First-principles data

1. ordered Si2.25Ge0.75N4 (No. 1), under biaxial strain of -1.5% in the (100) plane: DFT-PBE a-axis lattice constant 5.792 Å, b-axis lattice constant 7.805 Å, unit cell dimension c 7.825 Å, mass density 3.762 g/cm³, mean nearest-neighbour (NN) spacing 1.742 Å, shortest N nearest-neighbour distance 1.714 Å
2. Cs3Cl2Br (No. 71): WC min. optical phonon freq. at Γ (imag. as negative) 41.00 1/cm
3. KBiHf2O6 (No. 121): MACE-MPA-0 (machine-learned potential) average volume per atom 13.8 Å³ per atom
4. Bi2Sc2Se3Te3 (No. 8), under 1.5 GPa: PBE+D3(BJ) (remark: doubtful: the gap is so narrow that the bands may be inverted) reciprocal of the direction-averaged inverse hole effective mass 0.248 m0
5. W2MoSi6 (C222), +3% biaxial strain in the (001) plane: DFT-PBE a-axis lattice constant 4.751 Å, b-axis lattice constant 8.238 Å, unit cell dimension c 6.511 Å, mass density 8.238 g/cm³, mean nearest-neighbour (NN) spacing 2.558 Å, shortest W nearest-neighbour distance 2.576 Å
6. Ca2TiSnO6 (No. 25): DFT-PBEsol (remark: doubtful) reciprocal of the direction-averaged inverse hole effective mass 1.523 m0
7. TaNbW2S4Se4 (No. 187): DFT-PBE average DOS within approximately ±0.4 eV of the Fermi level 0.402 states/eV per atom
8. beta-Sn3N4: PET-OMAD-S (machine-learned potential) c11 151.1 GPa, c12 108.9 GPa, c13 68.73 GPa, c33 238.0 GPa, c44 -15.65 GPa
9. HfNb2N3 (No. 164), under 2.5 GPa: DFT-r2SCAN volumetric change -0.799 %
10. InAg3Li4S4 (No. 215): DFT (LDA) reciprocal of the direction-averaged inverse hole effective mass 1.215 m0
11. SnC (P63mc): HSE06@PBE calculated smallest valence-to-conduction band gap at the same k-point 1.405 eV
12. ZrSiO4 (No. 186), under biaxial strain of +3% in the (0001) plane: DFT-PBEsol (remark: doubtful) shortest Si nearest-neighbour distance 1.634 Å, longest center-to-vertex distance in the Si coordination polyhedron 1.639 Å
13. B2 LaAg: DFT-r2SCAN average DOS within approximately ±0.2 eV of the Fermi level 0.827 states/eV per atom, Fermi velocity averaged over the Fermi surface 5.436 10⁵ m/s, VRH shear modulus G 15.92 GPa, aggregate Young's modulus Y (VRH) 43.56 GPa, c11 67.78 GPa, c12 48.59 GPa [observed: C11 60.3 GPa (270 K, elastic constant measurement), C12 43.2 GPa (270 K, elastic constant measurement)]
14. LaAgTa2O7 (No. 119), uniaxial strain ∥ [110]: +2%, transverse dimensions constant: PET-MAD-S 1.6 (machine-learned potential) strain energy 3.817 meV atom⁻¹, stress along the uniaxial loading direction (positive for tension) 4.146 GPa
15. Cr4MnFeB4 (P4/m): DFT-PBE average DOS within approximately ±0.2 eV of the Fermi level 0.785 states/eV per atom, spin polarisation in the vicinity of the Fermi level 14.24 %, largest local magnetic moment (spin contribution) 1.554 μB
16. Ag2PbPBr (Cmmm): PET-OMAD-S (machine-learned potential) min. optical phonon freq. at Γ (imag. as negative) -163.4 1/cm
17. BaMnCu2 (No. 123): SevenNet-l3i5 (machine-learned potential) (remark: without LO-TO splitting) highest Γ-point phonon frequency 212 1/cm
18. zinc-blende CuO: DFT-PBEsol calculated E_gap 0.00 eV
19. GaAlS3 (No. 9), under biaxial strain of +1.5% in the (001) plane: GW (G0W0 from PBE) calculated smallest valence-to-conduction band gap at the same k-point 3.661 eV
20. Ba2SrZr2SnO9 (P3m1), at 16 GPa: PET-OMat-S+D3(BJ) (machine-learned potential) average volume per atom 13.3 Å³ per atom
21. HgPbO3 (No. 155), under biaxial strain of +1% in the (0001) plane: DFT-r2SCAN strain energy 1.950 meV atom⁻¹, average of the two in-plane principal stresses (tension taken as positive) 2.310 GPa
22. Fe2PtNi5 (No. 123): PET-OMat-S (machine-learned potential) min. optical phonon freq. at Γ (imag. as negative) 120.7 1/cm
23. TaCrCo (Amm2): DFT-PBE average volume per atom 13.2 Å³ per atom
24. cryolite-type Na3ScCl6, under biaxial strain of -0.8% in the (001) plane: DFT-HSE06 calculated E_gap 5.68 eV